Relaxed structures from a DFT study of Rh on Mo's site in MoTe2 (P63/mmc)

They can include metastable forms and reference structures, such as a clean host or a free molecule. Learned potentials proposed many of the starting structures, and made any amorphous part.

A periodic cell (Mo17RhTe36, charge +1, net moment 2 μB), relaxed in DD-RSH-CAM:
54
Lattice="10.6266 0 0 5.3133 9.2029 0 0 0 14.1809" pbc="T T T"
Te 5.32 1.014 1.74
Te 7.066 4.103 1.742
Te 5.314 7.137 1.741
Te 8.884 7.178 1.709
Te 12.388 7.169 1.73
Te 1.768 0.973 1.81
Te 3.523 4.085 1.779
Te 10.582 4.119 1.811
Te 8.956 1.079 1.9
Mo 3.554 2.014 3.541
Mo 7.014 2.093 3.542
Rh 10.799 2.148 3.541
Mo 5.315 5.114 3.542
Mo 12.374 5.148 3.542
Mo 8.781 5.193 3.542
Mo 7.113 8.078 3.541
Mo 14.167 8.089 3.541
Mo 10.639 8.184 3.542
Te 8.956 1.078 5.183
Te 1.769 0.972 5.273
Te 5.32 1.014 5.343
Te 3.523 4.084 5.304
Te 7.067 4.102 5.342
Te 10.583 4.118 5.272
Te 5.315 7.136 5.341
Te 8.884 7.178 5.374
Te 12.389 7.168 5.353
Te 3.536 2.041 8.857
Te 7.083 2.043 8.857
Te 10.623 2.042 8.858
Te 5.306 5.108 8.862
Te 8.851 5.11 8.859
Te 12.392 5.11 8.856
Te 7.08 8.179 8.86
Te 10.625 8.18 8.863
Te 14.166 8.181 8.857
Mo 1.77 1.025 10.634
Mo 5.315 1.029 10.632
Mo 8.858 1.026 10.633
Mo 3.538 4.089 10.632
Mo 7.085 4.09 10.633
Mo 10.627 4.091 10.631
Mo 5.312 7.161 10.632
Mo 8.855 7.159 10.632
Mo 12.402 7.159 10.633
Te 3.537 2.041 12.409
Te 7.083 2.042 12.408
Te 10.623 2.043 12.407
Te 5.306 5.109 12.403
Te 8.852 5.11 12.405
Te 12.391 5.109 12.408
Te 7.08 8.177 12.406
Te 10.626 8.18 12.402
Te 14.166 8.18 12.408

A periodic cell (Mo17RhTe36, net moment 3 μB), relaxed in DD-RSH-CAM with forces of up to 0.11 eV/Å left:
54
Lattice="10.6266 0 0 5.3133 9.2029 0 0 0 14.1809" pbc="T T T"
Te 5.312 1.007 1.734
Te 8.921 7.147 1.672
Te 12.349 7.149 1.684
Te 3.53 4.094 1.777
Te 7.087 4.108 1.757
Te 10.603 4.156 1.783
Te 5.318 7.184 1.821
Te 1.739 0.988 1.865
Te 8.939 1.059 1.905
Mo 3.584 2.026 3.542
Mo 7.001 2.063 3.542
Rh 10.723 2.223 3.542
Mo 5.316 5.084 3.542
Mo 8.819 5.185 3.542
Mo 12.385 5.163 3.543
Mo 7.261 8.052 3.542
Mo 14.011 8.075 3.543
Mo 10.628 8.159 3.542
Te 1.739 0.987 5.219
Te 8.939 1.058 5.179
Te 5.312 1.007 5.349
Te 3.531 4.093 5.307
Te 7.087 4.106 5.327
Te 10.603 4.154 5.3
Te 5.319 7.182 5.264
Te 8.921 7.147 5.413
Te 12.349 7.148 5.401
Te 3.537 2.04 8.854
Te 7.083 2.041 8.855
Te 10.624 2.04 8.857
Te 5.309 5.109 8.857
Te 8.852 5.108 8.859
Te 12.395 5.108 8.857
Te 7.082 8.178 8.856
Te 10.625 8.18 8.863
Te 14.168 8.179 8.855
Mo 1.773 1.023 10.633
Mo 5.315 1.029 10.632
Mo 8.858 1.024 10.632
Mo 3.543 4.088 10.632
Mo 7.085 4.089 10.632
Mo 10.629 4.088 10.631
Mo 5.315 7.16 10.631
Mo 8.856 7.158 10.632
Mo 12.404 7.158 10.632
Te 3.537 2.041 12.41
Te 7.084 2.041 12.409
Te 10.624 2.04 12.407
Te 5.309 5.109 12.406
Te 8.852 5.106 12.405
Te 12.395 5.106 12.406
Te 7.081 8.177 12.408
Te 10.626 8.179 12.401
Te 14.168 8.178 12.408

A periodic cell (Mo17RhTe36, net moment 1 μB), relaxed in DD-RSH-CAM with forces of up to 0.11 eV/Å left:
54
Lattice="10.6266 0 0 5.3133 9.2029 0 0 0 14.1809" pbc="T T T"
Te 8.929 7.148 1.637
Te 5.303 1.007 1.745
Te 7.08 4.118 1.75
Te 12.344 7.149 1.692
Te 1.76 0.952 1.848
Te 3.527 4.094 1.777
Te 10.58 4.148 1.805
Te 5.322 7.188 1.816
Te 8.958 1.076 1.924
Mo 3.561 2.034 3.541
Mo 6.99 2.083 3.542
Rh 10.803 2.207 3.542
Mo 5.31 5.093 3.542
Mo 8.792 5.227 3.542
Mo 12.377 5.157 3.542
Mo 7.294 8.016 3.542
Mo 14.022 8.071 3.542
Mo 10.611 8.154 3.542
Te 1.759 0.953 5.235
Te 8.958 1.076 5.16
Te 5.302 1.006 5.338
Te 3.527 4.093 5.307
Te 7.081 4.116 5.334
Te 10.581 4.147 5.278
Te 5.323 7.186 5.268
Te 8.928 7.148 5.447
Te 12.344 7.148 5.392
Te 3.536 2.041 8.854
Te 7.082 2.041 8.855
Te 10.623 2.04 8.856
Te 5.307 5.108 8.856
Te 8.849 5.107 8.861
Te 12.394 5.108 8.856
Te 7.08 8.178 8.857
Te 10.626 8.182 8.864
Te 14.167 8.18 8.854
Mo 1.771 1.024 10.633
Mo 5.313 1.03 10.633
Mo 8.857 1.024 10.633
Mo 3.541 4.088 10.632
Mo 7.081 4.089 10.632
Mo 10.627 4.088 10.631
Mo 5.313 7.158 10.631
Mo 8.854 7.159 10.632
Mo 12.403 7.158 10.632
Te 3.537 2.042 12.411
Te 7.083 2.041 12.41
Te 10.623 2.041 12.408
Te 5.306 5.109 12.408
Te 8.85 5.106 12.403
Te 12.393 5.107 12.407
Te 7.079 8.176 12.408
Te 10.626 8.18 12.4
Te 14.167 8.178 12.409

A periodic cell (Mo17RhTe36, charge +1), relaxed in HSE06:
54
Lattice="10.6266 0 0 5.3133 9.2029 0 0 0 14.1809" pbc="T T T"
Te 5.315 1.044 1.747
Te 10.629 4.195 1.723
Te 5.313 7.084 1.719
Te 8.881 7.18 1.727
Te 12.372 7.182 1.742
Te 3.528 4.085 1.781
Te 7.115 4.099 1.779
Te 1.652 1.006 1.912
Te 8.977 1.012 1.902
Mo 3.562 2.042 3.542
Mo 7.066 2.056 3.543
Rh 10.629 2.357 3.542
Mo 5.313 5.104 3.543
Mo 12.348 5.132 3.543
Mo 8.913 5.157 3.542
Mo 7.073 8.002 3.541
Mo 14.183 8.019 3.541
Mo 10.617 8.233 3.542
Te 1.653 1.004 5.173
Te 8.978 1.011 5.182
Te 5.316 1.044 5.337
Te 3.528 4.083 5.304
Te 7.115 4.098 5.306
Te 12.375 7.183 5.343
Te 10.629 4.195 5.362
Te 5.313 7.084 5.363
Te 8.88 7.181 5.358
Te 3.536 2.036 8.858
Te 7.087 2.035 8.858
Te 10.625 2.04 8.862
Te 5.313 5.098 8.865
Te 8.854 5.109 8.863
Te 12.398 5.109 8.862
Te 7.082 8.177 8.862
Te 10.627 8.18 8.866
Te 14.171 8.175 8.862
Mo 1.772 1.022 10.633
Mo 5.316 1.027 10.631
Mo 8.86 1.021 10.633
Mo 3.543 4.082 10.632
Mo 7.091 4.081 10.632
Mo 10.63 4.089 10.631
Mo 5.318 7.152 10.632
Mo 8.857 7.159 10.632
Mo 12.404 7.158 10.632
Te 3.538 2.038 12.405
Te 7.087 2.036 12.406
Te 10.625 2.042 12.402
Te 5.313 5.099 12.399
Te 8.854 5.108 12.399
Te 12.397 5.109 12.401
Te 7.082 8.176 12.403
Te 10.628 8.18 12.398
Te 14.171 8.174 12.402

A periodic cell (Mo17RhTe36, net moment 1 μB), relaxed in HSE06:
54
Lattice="10.6266 0 0 5.3133 9.2029 0 0 0 14.1809" pbc="T T T"
Te 1.862 0.966 1.737
Te 12.372 7.136 1.699
Te 8.895 7.179 1.711
Te 5.319 0.985 1.752
Te 3.525 4.095 1.793
Te 7.042 4.12 1.758
Te 5.333 7.197 1.815
Te 8.942 1.095 1.943
Te 10.561 4.036 1.909
Mo 3.542 2.009 3.549
Rh 10.93 1.979 3.549
Mo 6.957 2.09 3.549
Mo 5.298 5.112 3.549
Mo 8.731 5.245 3.55
Mo 12.393 5.169 3.549
Mo 10.657 8.128 3.549
Mo 14.052 8.079 3.549
Mo 7.2 8.191 3.549
Te 8.943 1.095 5.155
Te 10.562 4.035 5.188
Te 5.318 0.984 5.345
Te 3.525 4.095 5.305
Te 7.042 4.119 5.34
Te 5.334 7.196 5.284
Te 1.862 0.967 5.36
Te 12.371 7.135 5.4
Te 8.895 7.179 5.386
Te 3.539 2.046 8.868
Te 7.08 2.047 8.867
Te 10.622 2.043 8.868
Te 5.303 5.115 8.867
Te 8.85 5.11 8.867
Te 12.389 5.109 8.866
Te 7.079 8.179 8.87
Te 10.624 8.181 8.872
Te 14.163 8.184 8.865
Mo 1.77 1.027 10.639
Mo 5.314 1.03 10.639
Mo 8.854 1.027 10.639
Mo 3.538 4.096 10.639
Mo 7.079 4.097 10.639
Mo 10.623 4.091 10.638
Mo 5.307 7.165 10.639
Mo 8.855 7.159 10.639
Mo 12.399 7.16 10.639
Te 3.539 2.046 12.411
Te 7.082 2.047 12.411
Te 10.622 2.043 12.41
Te 5.303 5.116 12.411
Te 8.851 5.109 12.41
Te 12.388 5.109 12.412
Te 7.079 8.178 12.408
Te 10.624 8.18 12.405
Te 14.163 8.184 12.413

A periodic cell (Mo17RhTe36, charge +1), relaxed in DD-RSH-CAM:
54
Lattice="10.6266 0 0 5.3133 9.2029 0 0 0 14.1809" pbc="T T T"
Te 5.313 1.046 1.739
Te 10.631 4.207 1.719
Te 5.313 7.074 1.711
Te 8.871 7.188 1.731
Te 12.38 7.192 1.748
Te 3.525 4.078 1.779
Te 7.12 4.092 1.78
Te 1.647 1.005 1.911
Te 8.984 1.013 1.903
Mo 3.562 2.033 3.542
Mo 7.063 2.045 3.543
Rh 10.63 2.37 3.542
Mo 5.313 5.096 3.542
Mo 12.349 5.14 3.543
Mo 8.917 5.166 3.543
Mo 7.041 7.992 3.541
Mo 14.216 8.013 3.54
Mo 10.611 8.237 3.542
Te 1.648 1.003 5.174
Te 8.984 1.012 5.181
Te 5.314 1.046 5.346
Te 3.526 4.077 5.306
Te 7.121 4.092 5.305
Te 12.382 7.193 5.337
Te 10.631 4.207 5.366
Te 5.313 7.074 5.371
Te 8.87 7.188 5.353
Te 3.536 2.036 8.855
Te 7.087 2.035 8.854
Te 10.625 2.04 8.858
Te 5.313 5.098 8.861
Te 8.853 5.108 8.86
Te 12.398 5.109 8.858
Te 7.082 8.176 8.859
Te 10.626 8.18 8.862
Te 14.171 8.175 8.858
Mo 1.772 1.022 10.633
Mo 5.316 1.027 10.631
Mo 8.86 1.021 10.632
Mo 3.543 4.082 10.632
Mo 7.09 4.081 10.632
Mo 10.63 4.089 10.631
Mo 5.318 7.152 10.631
Mo 8.858 7.159 10.632
Mo 12.404 7.158 10.631
Te 3.538 2.037 12.409
Te 7.087 2.036 12.41
Te 10.625 2.041 12.406
Te 5.312 5.098 12.402
Te 8.854 5.107 12.402
Te 12.397 5.108 12.404
Te 7.082 8.175 12.406
Te 10.628 8.179 12.402
Te 14.171 8.173 12.406

A periodic cell (Mo17RhTe36, net moment 1 μB), relaxed in DD-RSH-CAM:
54
Lattice="10.6266 0 0 5.3133 9.2029 0 0 0 14.1809" pbc="T T T"
Te 1.852 0.967 1.744
Te 5.314 0.983 1.741
Te 12.374 7.139 1.698
Te 8.896 7.184 1.701
Te 3.527 4.093 1.788
Te 7.049 4.119 1.76
Te 5.336 7.192 1.803
Te 8.938 1.092 1.934
Te 10.565 4.043 1.901
Mo 3.544 2.01 3.548
Rh 10.912 1.989 3.549
Mo 6.95 2.076 3.549
Mo 5.297 5.116 3.549
Mo 12.397 5.167 3.549
Mo 8.745 5.258 3.55
Mo 10.653 8.133 3.549
Mo 14.064 8.079 3.549
Mo 7.195 8.177 3.548
Te 8.938 1.092 5.164
Te 10.566 4.042 5.196
Te 3.528 4.093 5.309
Te 7.05 4.118 5.338
Te 5.337 7.191 5.295
Te 1.852 0.967 5.354
Te 5.313 0.982 5.356
Te 12.373 7.138 5.4
Te 8.896 7.184 5.396
Te 3.538 2.046 8.864
Te 7.08 2.047 8.863
Te 10.621 2.043 8.864
Te 5.304 5.115 8.863
Te 8.85 5.11 8.863
Te 12.39 5.109 8.862
Te 7.079 8.178 8.867
Te 10.625 8.181 8.869
Te 14.163 8.184 8.86
Mo 1.77 1.028 10.639
Mo 5.314 1.03 10.64
Mo 8.855 1.027 10.639
Mo 3.538 4.095 10.639
Mo 7.08 4.097 10.639
Mo 10.624 4.091 10.638
Mo 5.308 7.164 10.639
Mo 8.855 7.159 10.639
Mo 12.401 7.159 10.639
Te 3.538 2.045 12.415
Te 7.082 2.047 12.416
Te 10.621 2.043 12.414
Te 5.304 5.115 12.415
Te 8.851 5.109 12.414
Te 12.388 5.108 12.416
Te 7.08 8.178 12.412
Te 10.624 8.179 12.409
Te 14.163 8.184 12.417

A periodic cell (Mo17RhTe36, atomic moments summing to 0.9 μB), relaxed in r2SCAN+rVV10:
54
Lattice="10.6266 0 0 5.3133 9.2029 0 0 0 14.1809" pbc="T T T"
Te 1.875 0.965 1.697
Te 5.337 0.995 1.738
Te 7.026 4.128 1.703
Te 8.888 7.155 1.724
Te 12.392 7.162 1.671
Te 3.515 4.092 1.776
Te 5.322 7.187 1.777
Te 8.917 1.106 1.906
Te 10.58 4.002 1.908
Rh 10.91 1.888 3.548
Mo 3.55 1.995 3.547
Mo 6.97 2.163 3.549
Mo 5.311 5.114 3.548
Mo 8.689 5.169 3.55
Mo 12.402 5.22 3.548
Mo 10.675 8.133 3.547
Mo 14.093 8.108 3.548
Mo 7.159 8.195 3.548
Te 8.917 1.106 5.19
Te 10.582 4.002 5.186
Te 3.515 4.092 5.319
Te 5.322 7.187 5.319
Te 1.876 0.965 5.398
Te 5.335 0.994 5.357
Te 7.026 4.128 5.394
Te 8.888 7.158 5.373
Te 12.392 7.163 5.424
Te 3.539 2.048 8.848
Te 7.081 2.048 8.846
Te 10.623 2.045 8.844
Te 5.302 5.117 8.846
Te 8.851 5.111 8.845
Te 12.388 5.111 8.842
Te 14.164 8.187 8.842
Te 7.079 8.179 8.85
Te 10.623 8.183 8.851
Mo 1.769 1.029 10.641
Mo 5.315 1.031 10.641
Mo 8.857 1.03 10.64
Mo 3.535 4.098 10.64
Mo 7.079 4.099 10.64
Mo 10.624 4.091 10.639
Mo 5.306 7.166 10.64
Mo 8.855 7.159 10.64
Mo 12.399 7.161 10.639
Te 3.54 2.048 12.433
Te 7.083 2.048 12.435
Te 10.623 2.045 12.436
Te 5.301 5.117 12.433
Te 8.852 5.11 12.434
Te 12.387 5.11 12.437
Te 7.079 8.179 12.431
Te 10.624 8.181 12.428
Te 14.163 8.187 12.437
